First-principles data

r2SCAN+rVV10 predicts that Li2Sn2Se3 (space group C2/m) has a net magnetic moment μ of 0.00 Bohr magnetons per atom.

DFT-r2SCAN predicts that the (10-10) facet of κ-Mo4Zr9B has a surface energy γ of 2.01 J/m².

Boltzmann equation in r2SCAN+rVV10 gives TaCu2AgSe4 (space group P-42m) a wave-like tunneling fraction of the lattice thermal conductivity at 300 K from the Boltzmann transport equation with r2SCAN of 1.00 %, a max-to-min anisotropy ratio of the phonon thermal conductivity at 300 K from r²SCAN BTE calculations of 1.52, a minimum principal component of κ_ph(300 K) from the BTE at the r²SCAN level of 2.99 W/mK, an average phonon broadening relative to mode frequency at 300 K from the BTE with the r2SCAN functional of 1.80 % and a r²SCAN+rVV10 κ_l,avg at T = 300 K of 4.03 W/mK.

HSE06, on the structure from r2SCAN+U predicts that double perovskite YNMO has a high-frequency dielectric constant ε_∞ of 5.29.

DFT-r2SCAN gives the (131) surface of Sc6SbSe4 (space group C2/m) a surface energy γ of 0.57 J/m².

DFT-r2SCAN gives the (211) surface of Tm3Au3Sb4 (space group I-43d) (remark: may be polar) a surface energy γ of 0.96 J/m².

DFT-r2SCAN predicts that D019 InTi3 (space group P6_3/mmc) has an average volume per atom of 18.0 A^3/atom.

r2SCAN+rVV10 predicts that In2SbP (space group P-4m2) has a ΔH_f of -0.23 eV per atom.

Boltzmann equation in PET-MAD, on a structure that the potential relaxed and DFT didn't gives lanthanum stannate (La2Sn2O7) (space group Fd-3m) (temperature: 300, grain: 20) a MLIP-BTE ⟨κ_lat⟩ at 300 K of 5.89 W/mK, a MLIP-BTE lattice thermal conductivity κ_L in the best-conducting direction at 300 K of 5.89 W/mK, a min. principal κ_L (300 K, BTE, MLIP) of 5.89 W/mK, a lattice thermal conductivity anisotropy ratio κ_max/κ_min at 300 K (BTE, machine-learned potential) of 1.00, a MLIP-BTE average κ_lat at 300 K with no isotope scattering of 5.91 W/mK and a mean relative phonon linewidth at 300 K (BTE, machine-learning potential) of 2.11 %.

DFT-r2SCAN predicts that ZrY3N4 (space group C2/m) has a r2SCAN electron-phonon resistivity at 300 K in the lowest-resistivity direction of 17.01 micro-ohm cm, a resistivity ratio of the least conductive to the most conductive direction at the r2SCAN level of 1.06, a ρ_ph(77 K) from Ziman's formula with r2SCAN of 0.93 micro-ohm cm, a phonon-limited temperature coefficient of resistivity α (r2SCAN, 300 K) of 0.476 % per K, a Drude momentum relaxation time at T = 300 K calculated with r²SCAN of 13.7 fs and a Drude plasma frequency calculated with r2SCAN of 4.53 eV.

r2SCAN+rVV10, from the Fermi surface predicts that AgTe3 (space group Im-3m) has an average Drude plasma frequency of 6.74 eV.

r2SCAN+rVV10 predicts that Pd3Nb2Se8 (space group Pbam) has a modulus of rigidity (G) of 20 GPa and a modulus of elasticity in tension of 51 GPa.

evGW0 predicts that BaZn2O3 (space group Immm) has a calculated VBM–CBM gap of 3.83 eV.

r2SCAN+rVV10 gives Ag3SbTe3 (space group R-3) a crystal density of 7.24 g/cm³, an energy relative to competing phases of 36 meV/atom and an atomization energy per atom of 2.89 eV per atom.

r2SCAN, at 300 K with vibrations gives La6Ni6P17 (space group I-43m) a phonon-corrected volume V at 300 K from the r2SCAN meta-GGA of 18.45 A^3/atom.

DFT-r2SCAN predicts that SiN2 (space group Pa-3) has a bulk modulus B of 351 GPa. Experimentally, it has a bulk modulus of 354 GPa.

r2SCAN+U gives double perovskite MoMnBa2O6 (remark: without scattering by spins) a lattice thermal conductivity along the a axis at 300 K from the Boltzmann transport equation with r2SCAN+U of 3.65 W/mK, a r2SCAN+U phonon thermal conductivity in the b direction at 300 K from the Boltzmann transport equation of 3.65 W/mK, a c-axis lattice thermal conductivity at 300 K from the Boltzmann transport equation with r2SCAN+U of 3.65 W/mK, a phonon thermal conductivity κ_ph in the direction where it is highest, from the Boltzmann equation with r2SCAN+U at 300 K of 3.65 W/mK and a κ_l,avg (300 K, isotopically pure, BTE, r²SCAN+U) of 3.67 W/mK.

Boltzmann equation in the hybrid HSE06 predicts that SnCdAg2Te3S (space group P1) (temperature: 300) has an orientation-averaged phonon thermal conductivity at 300 K calculated with the HSE06 hybrid functional of 1 W/mK, a smallest principal value of the HSE06 BTE lattice thermal conductivity tensor at 300 K of 0.93 W/mK, a ratio of κ_L along the most conductive direction to that along the least conductive at 300 K (Boltzmann transport, HSE06) of 1.19, an average phonon linewidth-to-frequency ratio at 300 K from the Boltzmann transport equation with HSE06 of 5.62 % and a fractional contribution of the wave-like channel to κ_ph at T = 300 K (BTE, HSE06 force constants) of 7.44 %.

r2SCAN+rVV10 gives the (114) facet of ZnLaCa2 (space group I4/mmm) (remark: perhaps lowered by a distortion) a surface energy γ of 0.82 J/m².

r2SCAN+U gives Cu2SrO2 (space group I4_1/amd) a net magnetic moment μ of 0.00 Bohr magnetons per atom.

DD-RSH-CAM with spin-orbit coupling gives lutetium carbodiimide (Lu2(CN2)3) (space group R-3c) a calculated excess of the smallest direct bandgap over the fundamental bandgap at the DD-RSH-CAM level of 0.11 eV.

G0W0 from PBEsol gives Ni3Bi2S2 (space group C2/m) (start: PBEsol) an electron lifetime at 2 eV (G0W0 on PBEsol) of 5.1 fs, an inelastic mean free path λ for electrons at 2 eV from one-shot GW with a PBEsol starting point of 1.6 nm, an inelastic lifetime τ of 2 eV holes from PBEsol-based G0W0 of 5.5 fs, a hole inelastic mean free path at 2 eV (G0W0 on top of PBEsol) of 0.39 nm and an inelastic mean free path λ for electrons at 5 eV from one-shot GW with a PBEsol starting point of 1.8 nm.

r2SCAN+rVV10 gives half-Heusler ScNiSb (space group F-43m) a ΔH_f of -0.99 eV per atom.

DFT-r2SCAN gives rhombohedral PbNb2O6 (space group R3m) a net magnetic moment μ of 0.00 Bohr magnetons per atom.

DFT-HSE06 gives Au2BaGeSe4 (space group C222_1) (carriers: electrons) a HSE06 minimum same-k energy spacing from the lowest conduction band to the next near the conduction band minimum (up to 5 eV) of 0.52 eV.

DFT-r2SCAN predicts that HfTaAs (space group Pnma) has a modulus of rigidity (G) of 94 GPa and a modulus of elasticity in tension of 240 GPa.

DFT-r2SCAN gives the (100) surface of BaPdGa (space group P213) a work function Φ of 2.62 eV.

DFT-r2SCAN predicts that Sc4SbTe3 (space group P63/mmc) has a crystal density of 5.53 g/cm³, an energy relative to competing phases of -3 meV/atom, an atomization energy per atom of 4.49 eV per atom and an electronic density of states at the Fermi level N(E_F) of 0.49 per eV per atom.

ensemble Monte Carlo (on r2SCAN's valleys corrected by HSE06) predicts that CdAg2SiTe2Se2 (space group C2) has an electron v_avg from x = 0 to 50 nm under an applied field of 20 kV/cm of 1.32 10⁷ cm/s and an electron drift velocity under an applied field of 20 kV/cm of 1.335 10⁷ cm/s.

r2SCAN+rVV10 predicts that chalcopyrite silver gallium sulfide (space group I-42d) has a ΔH_f of -0.62 eV per atom. When it is measured, the formation enthalpy is -0.7846 eV/atom (298 K, EMF).

PBEsol, with HSE06's band energies predicts that MoMgN2 (space group P6_3/mmc) has a τ_m (holes) of 150 fs, a μ_p ∥ c (uniaxial crystal) of 290 cm2/V·s, a μ_p along the axis of maximum hole mobility, from full matrix elements of 750 cm2/V·s, a magnitude of the thermoelectric power α for hole doping of 10¹⁸ cm⁻³ within that model of 340 μV K⁻¹, a density of states effective mass m*_d of holes from HSE06 bands of 0.47 mₑ and an ab-plane electron mobility μ_e for tetragonal, trigonal or hexagonal symmetry of 260 cm2/V·s.

DFT-r2SCAN gives Al2CuLi5 (space group R3m) an average volume per atom of 15.1 A^3/atom.